Computed values

SnCd3Se3Te in P4mm
functional: rVV10
ΔH_f: -0.42 eV atom⁻¹

Cs2PtCl3I3 in R3m
functional: GGA-PBE
ΔH_f: -1.12 eV atom⁻¹

Ga2AlAs3 in P3m1
functional: PBE+D3(BJ)
ΔH_f: -0.34 eV atom⁻¹

Sr2TaSnO6 in P4/mmm
functional: r²SCAN
remark: doubtful: it includes the strain energy of another functional's geometry
ΔH_f: -2.80 eV atom⁻¹

TiAg in Pm-3m
functional: GGA-PBE
ΔH_f: 0.12 eV atom⁻¹
measured: TiAg (P4/nmm): formation enthalpy -3.199 kJ/mol (powder, direct synthesis calorimetry)

ordered Ga0.5Al0.5P in R3m
functional: GGA-PBEsol
ΔH_f: -0.49 eV atom⁻¹

GeSi2 in Cm
functional: PET-MAD-S 1.6 (machine-learned potential)
ΔH_f: 0.00 eV atom⁻¹

TmGd2Ru in Pnma
functional: PBE+U
ΔH_f: -0.25 eV atom⁻¹